{"formula": "Pd", "sg": "Fm-3m", "case": "shear strain of +1.12% between the [110] and [001] directions", "xc": "AM05", "density of states within about 0.2 eV of the Fermi level [states/eV per atom]": 2.112, "mean Fermi velocity [10⁵ m/s]": 2.962, "Drude plasma energy (mean over directions) [eV]": 7.511, "resistivity times mean free path, ρλ (mean over directions) [10⁻¹⁶ Ω m²]": 3.999, "energy relative to the unstrained cell [meV/atom]": 0.426, "shear stress [GPa]": 0.876, "experiment": "unstrained Pd (Fm-3m): plasma energy = 5.67 eV (from infrared Drude fit, optical)"}
{"formula": "I1 K3 O1", "sg": "Pm-3m", "case": "external pressure of 2 GPa", "xc": "PBEsol+D3(BJ)", "mean electron effective mass [electron masses]": 0.32}
{"formula": "Al1 Ru2 Si1", "sg": "P4/mmm", "xc": "WC", "density of states within about 0.4 eV of the Fermi level [states/eV per atom]": 0.390}
{"formula": "O3-NaRhO2", "sg": "R-3m", "xc": "DFT-LDA", "computed band gap [eV]": 1.22, "experiment": "band gap = 1.8 eV (298 K, UV-vis diffuse reflectance)"}
{"formula": "antifluorite Na2S", "sg": "Fm-3m", "case": "+2% biaxial strain in the (001) plane", "xc": "DFT (PBEsol)", "bulk modulus [GPa]": 26, "experiment": "unstrained Na2S (antifluorite, Fm-3m): bulk modulus = 49.4 GPa (isothermal, literature value used as model input)"}
{"formula": "rock-salt AgBr", "case": "external pressure of 4 GPa", "xc": "r2SCAN meta-GGA", "computed smallest direct gap [eV]": 3.536, "experiment": "AgBr (phase not stated) at ambient pressure: smallest direct gap = 4.44 eV (4.2 K, exciton peak plus binding energy, optical absorption)"}
{"formula": "zinc-blende BeSe", "case": "+1.5% strain along [111], no Poisson relaxation", "xc": "DFT-LDA", "computed smallest direct gap [eV]": 4.225, "experiment": "unstrained BeSe (zincblende, F-43m): smallest direct gap = 5.5 eV (direct gap at zone centre)"}
{"formula": "MgZn2O3", "sg": "I-4m2", "xc": "PBE+U", "computed smallest direct gap [eV]": 1.927, "experiment": "MgZn2O3 (alloy, P63mc): band gap = 3.99 eV (film, optical transmission)"}
{"formula": "rock-salt LiCl", "sg": "Fm-3m", "case": "+3.6% biaxial strain in (001), no Poisson relaxation", "xc": "GW (G0W0@LDA)", "computed smallest direct gap [eV]": 8.769, "experiment": "unstrained LiCl (rock-salt, Fm-3m): band gap = 9.5 eV (approximate)"}
{"formula": "Mo3 N4 Ta1", "sg": "P-6m2", "xc": "MACE-MPA-0 (machine-learned potential)", "volume [Å³ per atom]": 10.3}
{"formula": "ordered Cd0.5Hg0.5S", "sg": "P-4m2", "xc": "DFT (PBE)", "volume [Å³ per atom]": 26.9}
{"formula": "K1 Se2 Y1", "sg": "R-3m", "case": "lattice fixed to that of KYS2", "xc": "DFT (PBEsol)", "mean distance to the nearest neighbour [Å]": 2.865, "mean distance from the Se site to its 3 nearest neighbours [Å]": 2.791}